Simulation summary

Q: What does PBE give for FeAl3Co4 in P4/mmm ((100) plane strained biaxially by +2%)?
A: The c-axis length is 2.942 Å, the theoretical density is 6.501 g cm⁻³, the average nearest-neighbor distance is 2.480 Å, the shortest Co–X distance (X in the first shell) is 2.468 Å, the distance from Co to its farthest first-shell neighbor is 2.945 Å and the strain along the (100) plane normal is -2.021 %.

Task: estimate the MS2 result for Cd2OS in P3m1.
Answer: theoretical Eg 0.00 eV

Q: What does rev-vdW-DF2 give for Ge4Bi3SbTe10 in Pm?
A: The cell volume per atom is 33.9 Å³ per atom.

Task: estimate the r²SCAN result for NiZnCsF6 in Imma.
Answer: max. atomic spin moment ms 2.180 Bohr magnetons

Q: What does PBE+D3(BJ) give for Bi2OSCl2 in P-4m2 (fixed Bi2OSBr2 cell)?
A: The average nearest-neighbor distance is 2.803 Å and the average Cl-site bond length (13 nearest neighbors) is 3.510 Å.

Q: What does PBEsol give for In6P3As2Sb in P-4m2 (at a pressure of 6 GPa)?
A: The cell volume per atom is 25.4 Å³ per atom.

Task: estimate the PBE result for Al2NiRu in P4/mmm (uniaxial strain ∥ [001]: -0.8%) (remark: without LO-TO splitting).
Answer: top zone-centre optical mode 383 cm-1

Task: estimate the PBEsol result for ZnCdSSe in P3m1 (uniaxial strain ∥ [0001]: -2.4%).
Answer: energy relative to the unstrained structure 4.069 meV atom⁻¹ and stress along the uniaxial loading direction (positive for tension) -2.181 GPa

Q: What does MACE-MPA-0 (machine-learned potential) give for CuCo2 in P-3m1 ((0001) in-plane biaxial strain of +2%, no out-of-plane cell relaxation)?
A: The energy relative to the unstrained structure is 11.60 meV atom⁻¹ and the mean in-plane stress (negative in compression) is 7.742 GPa.

Q: What does PBEsol+U give for double perovskite MoTiSr2O6 in Fm-3m (fixed Sr2MnMoO6 cell)?
A: The density of electronic states g(E) within roughly 0.2 eV on either side of the Fermi level is 0.348 states/eV per atom.

When unstrained TiO2 (rutile, P42/mnm) is measured, the static permittivity is 85 (ceramic, 99.5% TiO2).
Q: What does PBE give for titanium dioxide (TiO2) in P6222 ((10-10) in-plane biaxial strain of +2%, no out-of-plane cell relaxation)?
A: The ε(0) is 9.5.

Q: What does PBE give for GaNi2Fe6Lu3 in P63/mmc?
A: The formation energy per atom is -0.23 eV per atom.

Task: estimate the PBEsol result for WN2 in Fd-3m (+4.5% uniaxial strain along [001], other dimensions held).
Answer: energy relative to the unstrained structure 23.54 meV atom⁻¹ and stress along the uniaxial loading direction (positive for tension) 6.575 GPa

Q: What does LAK give for CuHg2P in Cmcm (remark: doubtful)?
A: The density of electronic states g(E) within roughly 0.2 eV on either side of the Fermi level is 0.319 states/eV per atom.

Q: What does rev-vdW-DF2 give for zinc tin nitride (ZnSnN2) in P-6m2?
A: The formation energy per atom is 0.61 eV per atom.

Q: What does r²SCAN give for AlGaS3 in R32?
A: The electron effective mass m* is 0.46 m₀.

Q: What does PBEsol+U give for Sn4La2LiNaO12 in Pm?
A: The harmonic mean of the directional hole effective masses is 2.646 m₀.

Task: estimate the PBEsol result for PdPtRb4C4 in P-3m1 ((0001) plane strained biaxially by +3%).
Answer: cell volume per atom 27.3 Å³ per atom

Task: estimate the PBE+D3(BJ) result for AlB3N4 in P-6m2.
Answer: cell volume per atom 10.7 Å³ per atom

Q: What does r²SCAN give for Mg4S3Te in Pm (+2.25% uniaxial strain along [010])?
A: The theoretical Eg (direct) is 2.891 eV.

Task: estimate the PBEsol result for ordered AlP0.5As0.5 in R3m (uniaxial strain ∥ [0001]: +0.5%).
Answer: ε(0) 11.1

Q: What does HSE06 give for AlZnScO4 in R3m ((0001) plane strained biaxially by -3.6%)?
A: The theoretical Eg (direct) is 5.080 eV.

Task: estimate the HSE06@PBE result for a two-dimensional (2D) nanosheet of ordered In0.75Ga0.25Se (remark: doubtful).
Answer: CBM depth below vacuum 4.34 eV

Task: estimate the PBE result for Pd6PtFe in Cmcm.
Answer: cell volume per atom 15.1 Å³ per atom

Q: What does PBEsol give for half-Heusler BiCuMg?
A: The C44 is 37.24 GPa, the Poisson's ratio (Hill) is 0.284, the speed of sound (longitudinal, polycrystalline) is 3.738 km/s, the aggregate shear-wave velocity VS is 2.053 km/s and the Debye temperature ΘD from the average sound velocity is 246.1 K.

Task: estimate the GFN1-xTB (tight binding) result for Al3P2As in P3m1 (remark: without LO-TO splitting).
Answer: top zone-centre optical mode 414 cm-1

Experimentally, LaScO3 (Pnma) has a volume of 13.31 Å³/atom (diffraction).
Q: What does SCAN give for lanthanum scandate (LaScO3) in P3m1?
A: The cell volume per atom is 13.8 Å³ per atom.

Q: What does PET-OMat-S+D3(BJ) (machine-learned potential) give for ordered Sc0.6Al0.4N in I4/mmm?
A: The cell volume per atom is 10.2 Å³ per atom.

Q: What does LDA give for Sn4CuAg11 in Pmm2 ((001) plane strained biaxially by +1.2%) (remark: doubtful: the k-mesh, or the interpolation on it, may be too coarse)?
A: The density of electronic states g(E) within roughly 0.4 eV on either side of the Fermi level is 0.250 states/eV per atom.

Task: estimate the PBE+D3(BJ) result for RePt3S6Se2 in P2/m.
Answer: average Re-site bond length (6 nearest neighbors) 2.404 Å

As measured, unstrained CsCu2Br3 (Cmcm) has an optical gap of 3.89 eV (powder, photoluminescence excitation peak at room temperature).
Task: estimate the PBEsol result for CsCu2Br3 in Cmcm (+1% uniaxial strain along [010]).
Answer: theoretical Eg 1.45 eV

Q: What does SevenNet-l3i5+D3(BJ) (machine-learned potential) give for ordered Hf0.5Ti0.5S2 in P-3m1?
A: The G_Hill is 31.97 GPa, the Young's modulus E in the Hill approximation is 77.13 GPa, the C11 is 138.3 GPa, the C12 is 31.42 GPa, the C13 is 12.67 GPa and the C33 is 52.46 GPa.